Computed values

trigonal Pt3S2Se4 in P-3m1 by revPBE -> near-Fermi-level density of states (DOS, window half-width ≈ 0.4 eV) 0.218 states/eV per atom
trigonal TiSSe in P-3m1, neutral Se antisite on the S site, 24 atoms per supercell by LDA -> near-Fermi-level density of states (DOS, window half-width ≈ 0.4 eV) 0.296 states/eV per atom
trigonal Ti3CN2 in P-3m1, neutral vacant N site, 24 atoms per supercell by PBE -> near-Fermi-level density of states (DOS, window half-width ≈ 0.4 eV) 0.374 states/eV per atom
hexagonal disilver oxide by r2SCAN -> near-Fermi-level density of states (DOS, window half-width ≈ 0.4 eV) 0.532 states/eV per atom
PdNiGeSi in Pmm2, Cu substituting for Ni, 25% Cu by LAK -> near-Fermi-level density of states (DOS, window half-width ≈ 0.4 eV) 0.352 states/eV per atom
rhombohedral CoNi3Si4 in R3 by LDA (remark: doubtful: the average over energy may be far from the value at the Fermi level itself, and can even change the other way) -> near-Fermi-level density of states (DOS, window half-width ≈ 0.4 eV) 0.357 states/eV per atom
trigonal Al2Cu in P-3m1, neutral Cu self-interstitial, biaxial ε∥ = +2% in (0001) ({111} in cubic indices), 27 atoms/cell by PBE (remark: doubtful) -> near-Fermi-level density of states (DOS, window half-width ≈ 0.4 eV) 0.298 states/eV per atom
Mg3La3Tl2Ga in P-6 by WC -> near-Fermi-level density of states (DOS, window half-width ≈ 0.4 eV) 0.503 states/eV per atom
orthorhombic VTi3Si4 in Pmmm, Ta at the Ti position (site 3 of 3), 1-in-12 replacement by PBEsol -> near-Fermi-level density of states (DOS, window half-width ≈ 0.4 eV) 0.638 states/eV per atom
cubic MnGa4 in Im-3m by LDA -> near-Fermi-level density of states (DOS, window half-width ≈ 0.4 eV) 0.416 states/eV per atom, highest spin magnetic moment among all atomic sites 1.027 μB [experiment: ordered moment 0.8 μB (cubic PtHg4 type, for Mn, 1.5 K, neutron powder diffraction)]
tetragonal TiTaC2 in P4/mmm by r2SCAN+SOC -> near-Fermi-level density of states (DOS, window half-width ≈ 0.4 eV) 0.254 states/eV per atom
cubic Ni2MnIn in Fm-3m, neutral In antisite on the Ni site, 32 atoms per supercell by r2SCAN -> near-Fermi-level density of states (DOS, window half-width ≈ 0.4 eV) 0.552 states/eV per atom, spin polarization around the Fermi energy -35.49 %, total magnetization of the cell 37.12 μB, highest spin magnetic moment among all atomic sites 3.909 μB